Simulation summary

SrPtGe2Si (I4mm)
functional: DFT (PBEsol)
lowest optical phonon frequency at Γ (imaginary shown as negative): 104.4 cm^-1
phonon-limited basal-plane resistivity at room temperature: 16.39 micro-ohm cm
e-ph resistivity at room temperature (I ∥ c): 22.48 micro-ohm cm
λe-ph: 0.416
electron mean free path λ (300 K): 9.413 nm

orthorhombic Li5NBr2 (#71)
functional: DFT (LDA)
lowest optical phonon frequency at Γ (imaginary shown as negative): 84.89 cm^-1

rhombohedral CdZnTe2 (cadmium zinc telluride) (#160)
functional: DFT (PBEsol)
lowest optical phonon frequency at Γ (imaginary shown as negative): 33.04 cm^-1

hexagonal W3MoN4 (tungsten molybdenum nitride) (#187)
functional: DFT (PBEsol)
lowest optical phonon frequency at Γ (imaginary shown as negative): 68.97 cm^-1

1T-tin(IV) sulfide, -3% (0001) biaxial strain
functional: r2SCAN+D3(BJ)
lowest optical phonon frequency at Γ (imaginary shown as negative): 212.3 cm^-1
lattice thermal conductivity (κxx + κyy + κzz)/3 at room temperature: 16.06 W m-1 K-1
κL perpendicular to c at room temperature: 22.99 W m-1 K-1
c-axis lattice thermal conductivity at room temperature: 2.208 W m-1 K-1
mean κ_lat of the monoisotopic crystal at room temperature: 16.65 W m-1 K-1
experiment: SnS2 (P-3m1): thermal conductivity 3.45 W/(m K) (nanostructure, 16 nm, in the basal plane, 295 K, microfabricated thermoelectric measurement platform)

thallium indium sulfide-II
functional: DFT (PBEsol)
lowest optical phonon frequency at Γ (imaginary shown as negative): 46.79 cm^-1
lattice thermal conductivity (κxx + κyy + κzz)/3 at room temperature: 1.260 W m-1 K-1
κL perpendicular to c at room temperature: 1.362 W m-1 K-1
c-axis lattice thermal conductivity at room temperature: 1.054 W m-1 K-1
mean κ_lat of the monoisotopic crystal at room temperature: 1.261 W m-1 K-1

antiperovskite Ca3AuN
functional: HSE03+SOC
lowest optical phonon frequency at Γ (imaginary shown as negative): 69.61 cm^-1

LaTaNbIr2 (I-4m2)
functional: hybrid DFT (HSE06)
lowest optical phonon frequency at Γ (imaginary shown as negative): 100.1 cm^-1